DFT results

1. YNi2P2 in I4/mmm, #139: PBEsol (remark: without LO-TO splitting) maximum zone-center phonon frequency (no LO-TO splitting) 406 cm^-1
2. CuVTeSe in Pmm2, #25: PBEsol net spin moment 0.50 μB/atom
3. Ni3Ru in R-3m: r2SCAN+rVV10 DOS within ~0.2 eV of E_F 1.408 states/eV per atom, average band velocity magnitude at E_F 2.916 10⁵ m/s, spin polarization P close to the Fermi level -32.91 %, largest atomic spin magnetic moment 0.854 Bohr magnetons
4. BaSrTi2O6 in R3m: r2SCAN+D3(BJ)-ATM cell volume per atom 12.4 Å³ per atom
5. CoAgCu3 in Imm2, #44, -1.5% uniaxial strain along [010], other dimensions held: EAM (force field) (remark: doubtful: it relaxed to a cell whose proportions differ from the given one's by over 8%) strain energy 1.556 meV atom⁻¹, applied uniaxial stress (σ > 0 for tension) -2.574 GPa
6. LuPb2TaO6 in R3, #146: MACE-MPA-0 (machine-learned potential) wavenumber of the lowest-lying optical phonon at the Brillouin zone centre (negative if imaginary) 54.42 cm^-1
7. TaTi3Si4 in Pmmm, #47, +2% uniaxial strain along [001], other dimensions held: PW91 DOS within ~0.2 eV of E_F 0.559 states/eV per atom
8. gray tin (tin), +1.5% biaxial strain in the (001) plane: LDA wavenumber of the lowest-lying optical phonon at the Brillouin zone centre (negative if imaginary) 188.3 cm^-1
9. lithium gallium oxide in I41/amd, #141: PBE cell volume per atom 9.0 Å³ per atom; vs measured: LiGaO2 (Pna21): volume 10.75 Å³/atom (diffraction)
10. PbCdSSe in R3m, #160: HSE06 calculated E_g (direct) 1.504 eV
11. PbCd5SeTe5 in P3m1, #156: LDA (remark: doubtful: it includes the strain energy of another functional's geometry) heat of formation -0.27 eV/atom
12. Sc4CN3 in Pm-3m, #221: PBEsol (remark: without LO-TO splitting) maximum zone-center phonon frequency (no LO-TO splitting) 536 cm^-1